Calculated properties

[optB88-vdW] N2SiZn in R3m, -2% biaxial strain in the (0001) plane: mean atomic volume = 10.5 Å3/atom
[PBE] CdHgSe2 in P-4m2: compression modulus = 44 GPa
[WC] AuInMg2 in Pmm2, +2% biaxial strain in the (010) plane, other dimensions held: N(E) within ~0.2 eV of EF = 0.339 states/eV per atom, ⟨vF⟩ = 10.04 10⁵ m/s
[AM05] MnRuPtNi5 in Immm (remark: doubtful: it includes the strain energy of another functional's geometry): enthalpy of formation = 0.01 eV per atom
[PET-OMAD-S (machine-learned potential)] Cl3HgNa2 in P-3m1: mean atomic volume = 23.6 Å3/atom
[MACE-MPA-0+D3(BJ) (machine-learned potential)] Ge2ZrTiO8 in P2, +0.75% biaxial strain in the (001) plane: E(ε) − E(0) = 1.063 meV/atom, mean in-plane stress σ∥ (positive = tensile) = 1.923 GPa
[PBE] wurtzite MgTe in P63mc, +2.4% biaxial strain in the (11-20) plane: out-of-plane strain ε⊥ for the (11-20) orientation = -2.130 %
[RPBE] InN5Sc2Y2 in R3m, -2.25% uniaxial strain along [0001]: electron effective mass m* = 0.35 m_e
[PBE] AlGa3N4 in Cm, +3% biaxial strain in the (001) plane: computed Eg^dir = 1.635 eV; vs expt.: AlGa3N4 (alloy, P63mc): band gap 3.95 eV (film, 106 nm, 300 K, spectroscopic ellipsometry)
[PBE] O6Sr2TiZr in P4mm (remark: without LO-TO splitting): highest phonon wavenumber at q = 0 (without LO–TO splitting) = 781 cm-1
[MACE-MPA-0 (machine-learned potential)] BeCd2Se4Zn in Pm: compression modulus = 52 GPa
[PBE] C5Nb2Zr3 in I4/mmm: N(E) within ~0.2 eV of EF = 0.300 states/eV per atom
[LDA] BrCo2P in P3m1 (remark: doubtful): N(E) within ~0.2 eV of EF = 0.579 states/eV per atom, near-EF spin polarization = -29.37 %
[LDA] NbS4W, sheet, -1% uniaxial strain in its plane, at right angles to a shortest lattice vector: work function Φ = 6.18 eV
[mBJ] chalcopyrite As2SiZn, -3% biaxial strain in the (100) plane: computed Eg^dir = 1.481 eV; vs expt.: unstrained As2SiZn (chalcopyrite, I-42d): smallest direct gap 2.12 eV (300 K, A transition, pseudodirect material)
[PBE] hexagonal Cl3CsMg, -2.4% biaxial strain in the (0001) plane: out-of-plane strain ε⊥ for the (0001) orientation = 0.404 %
[PET-MAD-S 1.6+D3(BJ) (machine-learned potential)] LiBiWO6 in Imma: Voigt–Reuss–Hill shear modulus = 70.76 GPa, Young's modulus (Voigt–Reuss–Hill average) = 171.4 GPa, Poisson's ratio (Voigt–Reuss–Hill average) = 0.211, polycrystalline longitudinal sound velocity = 5.759 km/s, polycrystalline shear wave velocity = 3.486 km/s, Debye temperature from elastic constants = 458.0 K
[PBEsol] Al3In5N8 in C2/m, C2/m order with 58% unlike pairs (remark: doubtful: the cells may differ in a second way, such as a distortion that only some of them made, so their differences needn't come from the stated change): computed electronic band gap = 0.75 eV
[PET-OMAD-S (machine-learned potential)] Cu2PbS4Zn in I-42m: Voigt–Reuss–Hill shear modulus = 24.43 GPa, Young's modulus (Voigt–Reuss–Hill average) = 65.60 GPa, relative total energy (I-4 phase taken as zero) = 4.06 meV/atom, Poisson's ratio (Voigt–Reuss–Hill average) = 0.343, polycrystalline longitudinal sound velocity = 4.329 km/s, polycrystalline shear wave velocity = 2.118 km/s
[SevenNet-l3i5 (machine-learned potential)] MnCo3 in P4/mmm: mean atomic volume = 10.2 Å3/atom
[LDA] Ba2ZrTiO6 in Fm-3m: mean atomic volume = 13.2 Å3/atom
[r2SCAN] PbZn3S4 in R3m: hole effective mass (harmonic mean over directions) = 0.973 m_e
[PET-OMat-S (machine-learned potential)] Sr2HfSnO6 in Fm-3m (remark: without LO-TO splitting): highest phonon wavenumber at q = 0 (without LO–TO splitting) = 813 cm-1
[PET-OMAD-S (machine-learned potential)] AgAlCaLi in F-43m: enthalpy of formation = -0.16 eV per atom
[r2SCAN] O5SnW in I4mm: mean atomic volume = 18.6 Å3/atom
[PBEsol] AuSb3 in P4/mmm, on the lattice of AuBi3: mean distance to the closest neighbouring atom = 2.830 Å, mean radius of the first coordination shell around the antimony site = 3.092 Å
[PET-OMat-S (machine-learned potential)] Pt4Y3 in R-3 (remark: without LO-TO splitting): highest phonon wavenumber at q = 0 (without LO–TO splitting) = 180 cm-1
[PET-OMat-S (machine-learned potential)] CoAgAlSb in Pmn21: mean atomic volume = 17.2 Å3/atom
[BLYP] Hg2MgO4Zn in Pmmm: mean atomic volume = 13.4 Å3/atom
[LDA] In2SSe in P-6m2: compression modulus = 32 GPa
[rev-vdW-DF2] GaSbSe2Te in P3m1: enthalpy of formation = -0.25 eV per atom
[LDA] AlGaMn2 in Pmmm, spins alternating (001) planes (remark: doubtful: it includes the strain energy of another functional's geometry): energy difference ΔE with respect to the ferromagnetically initialised state = 210.5 meV per Mn atom